Sr2ZrSe4 (space group P2_1/c)
functional: r²SCAN
calculated band gap: 1.39 eV

Sr2HfS4 (space group P2_1/c)
functional: HSE
calculated band gap: 2.42 eV

Be2(BO3)F (space group R32)
functional: HSE
calculated band gap: 8.22 eV

K6OSe2 (space group Cmce)
functional: HSE
calculated band gap: 2.26 eV

MnAuSi2 (space group Pmma)
functional: r²SCAN
calculated band gap: 0.00 eV

CsRb2TlAt4 (space group R-3m)
functional: HSE
calculated band gap: 3.55 eV

Sr2MnRuO6 (space group P2/c)
functional: HSE
calculated band gap: 0.00 eV

wurtzite-derived Mg2PN3
functional: HSE
calculated band gap: 5.06 eV
expt.: band gap 5.0 eV (powder, diffuse reflectance)